Simulation summary

Within PBE, ordered In<sub>0.75</sub>Ga<sub>0.25</sub>Sb in No. 215 is found to have an atomic volume of 35.3 Å^3/atom.
Mg4STe3 in P3m1 was studied in PBE, where its lattice parameter along the a axis equals 4.468 Å and its c-axis length equals 14.52 Å.
Within PBE, In<sub>2</sub>AlGaAs<sub>3</sub>Sb in No. 6 (remark: doubtful: it includes the strain energy of another functional's geometry) is found to have a mixing enthalpy with respect to Pm In<sub>2</sub>Ga<sub>2</sub>As<sub>3</sub>Sb and Pm In<sub>2</sub>Al<sub>2</sub>As<sub>3</sub>Sb of -2.198 meV/atom.
Within PBEsol, Al4AsP3 in P-43m is found to have an atomic volume of 21.0 Å^3/atom.
Within PET-OMAD-S (machine-learned potential), the (101) surface of theta-Al2Cu in I4/mcm (7.6 Å film) is found to have an E<sub>surf</sub> of 1.23 J m-2.
Within AM05, CuAu-type NaBi is found to have a D(E) averaged from about 0.2 eV below to about 0.2 eV above E<sub>F</sub> of 0.372 states/eV per atom and a ⟨v<sub>F</sub>⟩ of 10.46 10⁵ m/s.
Si<sub>4</sub>Ge<sub>2</sub>CSn in No. 156 was studied in rSCAN, where its D(E) averaged from about 0.4 eV below to about 0.4 eV above E<sub>F</sub> equals 0.168 states/eV per atom.
Within SCAN, a sheet of SbAsN2 is found to have an EA of 3.02 eV.
The (010) surface of Ga2GeSiO7 in Cm (8.1 Å film) was studied in r2SCAN+D3(BJ), where its EA equals 4.83 eV.
Within PBEsol, Zr5Al2C3 in R-3m is found to have a lattice parameter along the a axis of 3.301 Å and a c-axis length of 51.42 Å.
Within r2SCAN, PtTe in No. 166 is found to have a D(E) averaged from about 0.2 eV below to about 0.2 eV above E<sub>F</sub> of 0.458 states/eV per atom and a ⟨v<sub>F</sub>⟩ of 8.557 10⁵ m/s.
Within PBEsol+D3, a freestanding sheet of Sb<sub>2</sub>Se<sub>2</sub>Te in No. 166 (2-layer-thick film) is found to have an EA of 4.67 eV.
When Ag (Fm-3m) is measured, the volume is 17.05 Å³/atom (293 K, diffraction). elemental silver in No. 225 was studied in PBE, where its atomic volume equals 17.8 Å^3/atom.
Within HSE06@PBE, In<sub>4</sub>AlP<sub>4</sub>Sb in No. 82 is found to have a theoretical energy band gap of 1.52 eV.
Hf<sub>3</sub>SSe<sub>5</sub> in No. 8 was studied in r2SCAN+D3(BJ), where its orientationally averaged effective hole mass (harmonic average) equals 0.282 mₑ.
Within PBE, neutral V<sub>O</sub> (site 1 of 2) in HfZrTi<sub>2</sub>O<sub>8</sub> in No. 82 (24 atoms/cell) is found to have a largest displacement magnitude among host-lattice atoms of 0.236 Å.
The (100) surface plane of PdNiGe in No. 31 (thickness t = 5.8 Å) was studied in PBEsol, where its WF equals 4.75 eV.
rock-salt InN in Fm-3m was studied in rev-vdW-DF2, where its D(E) averaged from about 0.4 eV below to about 0.4 eV above E<sub>F</sub> equals 0.254 states/eV per atom and its highest zone-center phonon frequency of the computed cell equals 453.3 cm^-1.
Within PBE+D3(BJ), neutral V<sub>Pt</sub> in TiPt<sub>2</sub>Se<sub>6</sub> in No. 164 (36 atoms/cell) is found to have a D(E) averaged from about 0.4 eV below to about 0.4 eV above E<sub>F</sub> of 0.412 states/eV per atom.
Experiment gives C (graphene, P63/mmc) a work function of 4.6 eV (monolayer). A freestanding sheet of carbon in No. 166 (3-layer-thick film) was studied in vdW-DF-cx, where its WF equals 4.48 eV.
In<sub>2</sub>AlAs<sub>2</sub>Sb in No. 156 was studied in PBE+D3(BJ), where its bulk elastic modulus equals 53 GPa.
A freestanding sheet of ordered WTe<sub>0.25</sub>S<sub>1.75</sub> was studied in PBEsol, where its average nearest-neighbor distance ⟨d<sub>NN</sub>⟩ equals 2.432 Å, its z<sub>max</sub> − z<sub>min</sub> of the atomic positions equals 3.500 Å, its lattice parameter along the a axis equals 6.339 Å, its b-axis lattice constant equals 11.53 Å, its Te–neighbour distance averaged over the 3 closest atoms equals 2.769 Å and its S–neighbour distance averaged over the 3 closest atoms equals 2.431 Å.
InGaBAlP<sub>4</sub> in No. 6 was studied in PBEsol, where its formation energy per atom equals -0.22 eV atom⁻¹.
Within PBEsol, C<sub>N</sub> (next to 3 Al and 1 In) in In<sub>2</sub>GaAl<sub>3</sub>N<sub>6</sub> in No. 8 (substitution level 1/18) is found to have a net spin magnetic moment per cell of 1 μ_B and a largest atomic spin magnetic moment of 0.297 μ_B.
Within PBE, the (100) surface of Sr2CoReO6 in I4/m (11.2 Å film) (remark: not the ground state) is found to have a WF of 3.98 eV.
A freestanding sheet of boron monoarsenide in No. 156 (3-layer-thick film) was studied in LDA, where its valence band maximum below the vacuum level equals 5.07 eV.
Within PW91, the (110) surface plane of Nb<sub>2</sub>RhGa in No. 47 (thickness t = 4.6 Å) (remark: doubtful: it includes the strain energy of another functional's geometry) is found to have an E<sub>surf</sub> of 1.55 J m-2.
Pb<sub>Mo</sub> in WMoGeSi<sub>3</sub> in No. 99 (substitution level 1/4) was studied in PBE+rVV10L, where its D(E) averaged from about 0.4 eV below to about 0.4 eV above E<sub>F</sub> equals 0.334 states/eV per atom.
The (110) surface of RuCoNiAl in F-43m (8.1 Å film) was studied in PBEsol, where its D(E) averaged from about 0.2 eV below to about 0.2 eV above E<sub>F</sub> equals 1.262 states/eV per atom, its spin polarization near the Fermi level equals -20.28 % and its largest atomic spin magnetic moment equals 1.561 μ_B.
Within HSE06@PBE, a freestanding sheet of WSSe in No. 164 (number of layers: 1) (remark: doubtful) is found to have an EA of 3.73 eV.
A freestanding sheet of AlBN<sub>2</sub> was studied in PBE+D3(BJ) (remark: doubtful: it includes the strain energy of another functional's geometry), where its ΔE<sub>mix</sub> vs. isostructural 2D BN and 2D AlN equals 291.4 meV/atom.
Within PET-OMat-S (machine-learned potential), Fe<sub>Ga</sub> (next to 1 As and 3 Sb) in Ga<sub>2</sub>AlAs<sub>2</sub>Sb in No. 156 (substitution level 1/8) is found to have a substitution energy E<sub>sub</sub> of 1.63 eV.